Calculated properties

We ran PBEsol on B20 RuGe [P213] and found that its energy of formation is -0.32 eV per atom.

When tetragonal Na3PS4 [P-421c] is calculated with OFR2, the energy of formation is -0.94 eV per atom.

When Na3WO4Cl [P4/nmm] is calculated with HSE06, the energy of formation is -2.12 eV per atom.

We ran vdW-DF2 on Ru3Sn7 [Im-3m] and found that its energy of formation is 0.03 eV per atom.

We ran B3LYP on PbAlO(BO3) [Pnma] and found that its energy of formation is -2.56 eV per atom.

We ran revPBE+D3 on beta′-Ni2TiAl and found that its energy of formation is -0.66 eV per atom.

We ran r2SCAN on FeOCl [Pmmn] and found that its energy of formation is -1.43 eV per atom. When it is measured, the formation enthalpy is -411 kJ/mol (powder, 298.15 K, HCl solution calorimetry).

When C14 TaFe2 is calculated with r2SCAN, the energy of formation is -0.09 eV per atom. Experimentally, TaFe2 (P63/mmc) has a formation enthalpy of -13.8 kcal/mol, or -0.199 eV/atom (298 K).